First-principles data

r²SCAN predicts that MgZnNbO₂F₃ in No. 31 has a calculated density of 5.06 g/cm^3, an energy relative to competing phases of 68 meV/atom and a cohesive energy of 5.16 eV/atom.

r2SCAN+rVV10 gives ordered TcSe₁.₅S₀.₅ in No. 2 a magnetic moment of 0.00 μB per atom.

r²SCAN gives scandium aluminate in No. 187 a bulk modulus of 212 GPa. Measurements on ScAlO3 (orthorhombic perovskite, Pnma) find a bulk modulus of 218 GPa (298 K).

r²SCAN predicts that ZnVN2 in I-42d has a magnetic moment of 0.25 μB per atom.

r²SCAN gives LiMg₂In₃ in No. 123 (spin-orbit: if heavy) a ρ_ph(300 K) along the best-conducting direction (r2SCAN, SOC-corrected where applicable) of 6.41 μΩ cm, a resistivity anisotropy ρ_max/ρ_min (r2SCAN, with any spin-orbit correction) of 1.62, a phonon contribution to the resistivity at 77 K from Ziman's formula with the r2SCAN functional and any spin-orbit coupling (SOC) correction of 1.43 μΩ cm, a temperature coefficient of the phonon-limited resistivity at 300 K (r2SCAN, with any spin-orbit correction) of 0.351 % per K, an electron Drude lifetime τ_D at T = 300 K from r2SCAN, with spin–orbit correction if any of 9.6 fs and a plasma frequency ω_p (r²SCAN, with any spin-orbit correction) of 8.31 eV.

the Bethe-Salpeter equation (on r2SCAN's bands) gives CuGaAlF₇ in No. 74 a lowest singlet exciton binding energy from the Bethe–Salpeter equation of 1.797 eV, an exciton singlet–triplet splitting of 780.2 meV, a first bright exciton's oscillator strength in its most strongly absorbed polarisation of 1.2 per nm³, a total oscillator strength of the lowest bright exciton of 0.40 per nm³, an energy of the first non-dark singlet exciton relative to the lowest singlet of 1197 meV and an E(first bright exciton) − E(S_1) of 1197 meV.

HSE gives Sr2AuP in Fm-3m a magnetic moment of 0.00 μB per atom.

r2SCAN+rVV10 gives Nd₁₄Bi₆O₁₅ in No. 71 a calculated density of 7.74 g/cm^3, an energy relative to competing phases of 52 meV/atom and a Fermi-level density of states of 0.13 per eV per atom.

r²SCAN gives Al₂ZrTi₂Si₂O₁₃ in No. 149 a magnetic moment of 0.00 μB per atom.

r²SCAN gives Zn4Sn3O10 in P-1 a calculated density of 6.66 g/cm^3, an energy relative to competing phases of 81 meV/atom and a cohesive energy of 4.27 eV/atom.

r2SCAN+rVV10 predicts that the (0001) facet of Al₂SbTe in No. 164 has an ionization potential of 4.70 eV.

r²SCAN predicts that orthorhombic zinc tin nitride in No. 33 has a formation energy from the elements of -0.08 eV/atom.

r2SCAN+rVV10 predicts that ReTcSe2S2 in P-1 (temperature: 300) has a maximum over directions of the lattice thermal conductivity (LTC) at 300 K using r²SCAN with a dispersion correction of 41.4 W/(m K), a direction-averaged phonon thermal conductivity of the isotopically pure crystal at 300 K from the Boltzmann transport equation with r2SCAN of 26.14 W/(m K), a four-phonon contribution to the total scattering rate of heat-carrying phonons at 300 K (BTE, r2SCAN) of 2.0 %, a phonon mean-free-path at a normalised accumulated thermal conductivity of 0.5 at 300 K (Peierls–Boltzmann equation, r²SCAN) of 125.3 nm, a BTE-calculated LTC along the a axis at 300 K using r2SCAN of 40.19 W/(m K) and a b-axis κ_l at T = 300 K obtained by solving the BTE with the r²SCAN functional of 34.05 W/(m K).

HSE06+D3 gives beta-tellurium dioxide a theoretical energy gap of 3.34 eV. Experiment gives TeO2 (Pbca) an optical gap of 3.7 eV (optical absorption).

r2SCAN's bands fitted to HSE06's (with spin-orbit coupling) gives AgScSe₂ in No. 227 (temperature: 300, bands: hse06, carriers: holes, doping: 19) a HSE06+SOC band gap of the bands used of 1.88 eV.

r²SCAN gives HfMoTe₂S₂ in No. 156 a mean atomic volume of 25.8 Å^3/atom.

r²SCAN predicts that ScNi2B2C in P4/mmm has a formation energy from the elements of -0.44 eV/atom.

r2SCAN's bands fitted to HSE06's (with spin-orbit coupling) gives CuAuGaAlTe₄ in No. 82 (temperature: 600, bands: hse06, carriers: holes, doping: 19) a HSE06+SOC band gap of the bands used of 1.06 eV.

phonons at Γ and the response to a field (r2SCAN) gives SrNb₂Se₄ in No. 57 (temperature: 600, bands: hse06, carriers: holes, doping: 19) a DC dielectric constant specified in the AMSET settings of 14.0 and an effective polar-mode energy E_po of 19 meV.

r²SCAN predicts that In₃SiO₆ in No. 36 has a calculated density of 6.21 g/cm^3, an energy relative to competing phases of 151 meV/atom, a cohesive energy of 4.89 eV/atom and a Fermi-level density of states of 0.12 per eV per atom.

r²SCAN predicts that AgZn2InS4 in I-42m has a bulk modulus of 69 GPa.

r2SCAN+rVV10 gives ordered Sn₀.₂Ge₀.₈Te in No. 160 a mean atomic volume of 28.1 Å^3/atom.

GGA-PBEsol predicts that CsNbO2F2 in Pc has a calculated density of 4.88 g/cm^3 and an energy relative to competing phases of -2 meV/atom.

Boltzmann equation in PET-MAD, on a structure that the potential relaxed and DFT didn't gives CuPtO₂ in No. 47 (temperature: 300) a coherence fraction κ_C/κ_L at 300 K (MLIP, BTE) of 0.24 %, a fractional four-phonon scattering rate Γ_4/Γ_tot of heat-carrying phonons at 300 K from the Boltzmann transport equation (BTE) using an ML interatomic potential of 7.0 %, a MLIP-BTE mean free path Λ_50 at 50% thermal conductivity accumulation at 300 K of 78.8 nm, an a-axis lattice thermal conductivity at 300 K (BTE, machine-learned potential) of 26.30 W/(m K), a phononic thermal conductivity κ_ph parallel to the crystallographic b axis at 300 K from the BTE with a machine learning potential (MLP) of 67.68 W/(m K) and a κ_L,c(300 K) from MLIP + phonon BTE of 23.09 W/(m K).

r²SCAN gives sodium hexafluoroaluminate in No. 146 a theoretical min. direct gap of 7.83 eV.

r²SCAN predicts that La₄Al₃ in No. 191 has a G of 23 GPa and a Young's modulus of 59 GPa.

r2SCAN+rVV10 gives Mg₈Ru₅Os₃B₃₂ in No. 6 a magnetic moment of 0.00 μB per atom.

linear response in PBEsol, with spin-orbit coupling predicts that InPb₃Bi in No. 8 has a λ with SOC of 1.73.

HSE gives Zn₂AuInTe₄ in No. 121 a theoretical energy gap of 1.07 eV.

r²SCAN gives the (111) surface of A15 Ta3Ge in Pm-3n a surface energy σ of 2.09 J/m2.

Boltzmann equation in r2SCAN+U gives MnSc₂GeO₆ in No. 146 (temperature: 300) an average frequency-normalised phonon broadening at 300 K from r2SCAN+U Boltzmann transport calculations of 1.91 % and a proportion of κ_lat due to intermode phonon tunnelling at 300 K (Boltzmann transport, r²SCAN+U) of 4.88 %.

HSE predicts that Ga₃PTe₃ in No. 7 has a theoretical energy gap of 0.58 eV.